Simulation summary

Task: estimate the LDA result for Ga2SbAs (space group P-4m2) (+1.5% isotropic strain within the (100) plane).
Answer: lattice constant c 17.72 Å, density 5.488 g/cm³, mean distance to the nearest neighbour 2.532 Å, shortest distance from As to its first shell of neighbours 2.479 Å, longest distance from As to its first shell of neighbours 2.502 Å and strain normal to the (100) plane -0.828 %

In the lab, unstrained LiNbO3 (R3c) shows a = 5.15, c = 13.867 Å (298 K). In the lab, unstrained LiNbO3 (ilmenite, R3c) shows a density of 4.628 g/cm³ (single crystal).
Task: estimate the PBEsol result for ferroelectric lithium niobate (-0.5% isotropic strain within the (10-10) plane).
Answer: lattice constant c 13.74 Å, density 4.705 g/cm³, mean distance to the nearest neighbour 1.913 Å, shortest distance from Li to its first shell of neighbours 2.036 Å, longest distance from Li to its first shell of neighbours 2.242 Å and strain normal to the (10-10) plane 0.334 %

Q: What does PBE+D3(BJ) give for Mo2PSe2 (space group R-3m) (remark: doubtful)?
A: The lattice constant c is 23.90 Å.

Q: What does PBE give for SrPt2As2 (space group P4/nmm) (+0.75% uniaxial strain along [100])?
A: The lattice constant c is 9.920 Å, the density is 10.13 g/cm³, the mean distance to the nearest neighbour is 2.708 Å, the shortest distance from As to its first shell of neighbours is 2.523 Å, the longest distance from As to its first shell of neighbours is 2.615 Å and the mean transverse strain is -0.278 %.

Q: What does LDA give for KLaTi2O6 (space group P4/mmm) (+3% biaxial strain in the (100) plane)?
A: The lattice constant c is 7.980 Å, the density is 5.127 g/cm³, the mean distance to the nearest neighbour is 2.097 Å, the shortest distance from K to its first shell of neighbours is 2.741 Å, the longest distance from K to its first shell of neighbours is 2.937 Å and the strain normal to the (100) plane is -1.797 %.

When unstrained PtCoO2 (delafossite, R-3m) is measured, a = 2.82, c = 17.8 Å.
Task: estimate the PBEsol result for PtCoO2 (space group R-3m) (+0.75% isotropic strain within the (11-20) plane).
Answer: lattice constant c 17.84 Å, density 11.69 g/cm³, mean distance to the nearest neighbour 1.917 Å, shortest distance from Pt to its first shell of neighbours 1.999 Å, longest distance from Pt to its first shell of neighbours 1.999 Å and strain normal to the (11-20) plane -0.617 %

Task: estimate the PBE result for Nb3NiZn (space group I4mm) (+1.6% uniaxial strain along [100]).
Answer: lattice constant c 14.69 Å, density 8.338 g/cm³, mean distance to the nearest neighbour 2.724 Å, shortest distance from Ni to its first shell of neighbours 2.665 Å, longest distance from Ni to its first shell of neighbours 3.345 Å and mean transverse strain -0.581 %

Experiment gives unstrained CuAlS2 (chalcopyrite, I-42d) a = 5.323, c = 10.44 Å (298 K) and a density of 3.47 g/cm³.
Task: estimate the PBE result for chalcopyrite copper aluminum disulfide (uniaxial strain ∥ [100]: -1%).
Answer: lattice constant c 10.59 Å, density 3.428 g/cm³, mean distance to the nearest neighbour 2.290 Å, shortest distance from S to its first shell of neighbours 2.279 Å, longest distance from S to its first shell of neighbours 2.321 Å and mean transverse strain 0.369 %